DFT results

* Zr6GaSi (space group Pm-3): PET-OMat-S (machine-learned potential) (remark: without LO-TO splitting) highest optical phonon frequency at Γ 235 cm⁻¹
* GaVO4 (space group I-4): r²SCAN compression modulus 9 GPa
* Au2In2B (space group Immm): OFR2 electronic density of states near the Fermi level (within about 0.2 eV) 0.299 states/eV per atom
* LaRh2Si2N (space group I4/mmm): HSE06 (remark: without LO-TO splitting) highest optical phonon frequency at Γ 985 cm⁻¹
* LaCu2Zn2 (space group I4/mmm), +1% (110) biaxial strain: PET-OMAD-S (machine-learned potential) (remark: without LO-TO splitting) highest optical phonon frequency at Γ 189 cm⁻¹
* Mg2SiGeBi4 (space group I-4): PET-OMat-S (machine-learned potential) cell volume per atom 35 A^3/atom
* Mg2TiGa (space group P4/mmm): rSCAN electronic density of states near the Fermi level (within about 0.2 eV) 0.546 states/eV per atom, average electron speed at the Fermi level 3.745 10⁵ m/s
* CaRhAs (space group P-6m2): r²SCAN density 5.759 g/cm³, ⟨dNN⟩ 2.655 Å, a 4.132 Å, lattice parameter c 4.249 Å, mean Rh-site bond distance (CN = 3) 2.386 Å
* Hf2ZrTiN4 (space group P4mm): r²SCAN electronic density of states near the Fermi level (within about 0.2 eV) 0.342 states/eV per atom
* Al2BP2As (space group I-4m2), [100] axis strained uniaxially by +2%: GGA-PBEsol calculated minimum direct band gap 0.540 eV
* TaWCr2 (space group Fm-3m): GGA-PBEsol electronic density of states near the Fermi level (within about 0.2 eV) 0.592 states/eV per atom, average electron speed at the Fermi level 5.210 10⁵ m/s, Hill shear modulus 109.5 GPa, VRH Young's modulus 289.5 GPa, c11 484.6 GPa, c12 165.0 GPa
* GaGeSb (space group P-3m1): HSE06 lowest zone-centre optic mode frequency (negative when imaginary) 44.85 cm⁻¹
* HfNiAs (space group P63/mmc): GGA-PBEsol enthalpy of formation -0.8 eV/atom
* Rh2PdGa (space group I4/mmm): GGA-PBEsol (remark: without LO-TO splitting) highest optical phonon frequency at Γ 236 cm⁻¹
* RbRhS2 (space group R3m): PBEsol on HSE06 bands + spin-orbit coupling directionally averaged electron mobility at 300 K 108.4 cm² V⁻¹ s⁻¹, electron mobility perpendicular to the c axis at 300 K 135.7 cm² V⁻¹ s⁻¹, electron mobility μe in the c direction at 300 K 53.79 cm² V⁻¹ s⁻¹, μh (300 K, directional average) 15.77 cm² V⁻¹ s⁻¹, 300 K ab-plane hole mobility μh 19.74 cm² V⁻¹ s⁻¹, c-axis μp at 300 K 7.836 cm² V⁻¹ s⁻¹
* GaAlN2 (space group Pmc21): PBEsol on HSE06 bands + spin-orbit coupling directionally averaged electron mobility at 300 K 959.8 cm² V⁻¹ s⁻¹, mean μe in the strained plane at 300 K 1035 cm² V⁻¹ s⁻¹, electron mobility perpendicular to the strained plane at 300 K 809.9 cm² V⁻¹ s⁻¹, μh (300 K, directional average) 40.02 cm² V⁻¹ s⁻¹, μh (strain-plane average, 300 K) 32.75 cm² V⁻¹ s⁻¹, out-of-plane hole mobility at 300 K (normal to the strain plane) 54.57 cm² V⁻¹ s⁻¹; vs lab value: Al0.5Ga0.5N (alloy, P63mc): electron mobility 74 cm²/(V s) (film, 4.4e+18 carriers per cm³, n-type, Si-In co-doped); Al0.5Ga0.5N (alloy, wurtzite, P63mc): hole mobility 2.7 cm²/(V s) (film, 2.2e+17 carriers per cm³, p-type, Mg-doped, on AlN/sapphire template)
* wurtzite-kesterite Cu2ZnSiS4, [100] axis strained uniaxially by +2%: vdW-DF3-opt1 calculated band gap 1.5 eV; vs lab value: unstrained Cu2ZnSiS4 (wurtz-stannite, Pmn21): band gap 2.97 eV (300 K, indirect)
* PbYAgS2Se (space group Cmcm): CAM-B3LYP cell volume per atom 25 A^3/atom
* B1 InN, applied [110]–[001] shear of +6.75%: MACE-MPA-0 (machine-learned potential) lowest zone-centre optic mode frequency (negative when imaginary) 209.8 cm⁻¹
* 1T-PtTe2, [11-20] axis strained uniaxially by +1%: HSE12+SOC cell volume per atom 26 A^3/atom; vs lab value: unstrained PtTe2 (P-3m1): volume 24.43 Å³/atom (diffraction)
* BaNiSnSb (space group Cmcm): r²SCAN electronic density of states near the Fermi level (within about 0.2 eV) 0.452 states/eV per atom
* Ba3TiSn2O9 (space group P-3m1): r2SCAN-L (remark: doubtful) hole effective mass mh* harmonically averaged over directions 1.154 m₀
* ZrFeRhGa (space group F-43m), pressure: 6 GPa: SCAN calculated minimum direct band gap 0.337 eV
* Ga2Al2BSb5 (space group R3m): GGA-PBEsol c33 122.6 GPa, c44 29.00 GPa, ν (Hill average) 0.265, Vickers hardness HV from an empirical formula 4.858 GPa, longitudinal sound velocity vl (polycrystalline) 4.457 km/s, polycrystalline shear wave velocity 2.520 km/s
* Ba3Ca3Bi2SbH3 (space group R32), at 4 GPa: HSE06 calculated minimum direct band gap 1.007 eV
* KHBr2 (space group R-3m): HSE06 compression modulus 9 GPa
* AlBN2 (space group Pmc21), -0.5% biaxial strain in the (001) plane: r²SCAN strain energy Es 0.885 meV atom⁻¹, half-trace of the in-plane stress tensor (compression negative) -3.052 GPa
* W2VMoC4 (space group R3m): LDA (remark: doubtful: it includes the strain energy of another functional's geometry) enthalpy of formation 0.0 eV/atom
* CsKLi2Te2 (space group P4mm): GGA-PBEsol maximum phonon frequency at Γ (simulation cell) 333.2 cm⁻¹
* Ti2NiH2 (space group I4/mmm): HSE06 (remark: doubtful: it relaxed to a cell whose proportions differ from the given one's by over 8%) cell volume per atom 10 A^3/atom
* BaSr2Ca2O5 (space group C2/m): r2SCAN+D3(BJ) (remark: doubtful) hole effective mass mh* harmonically averaged over directions 0.950 m₀
* HfCr5Ga2 (space group P-4m2): SOGGA enthalpy of formation 0.0 eV/atom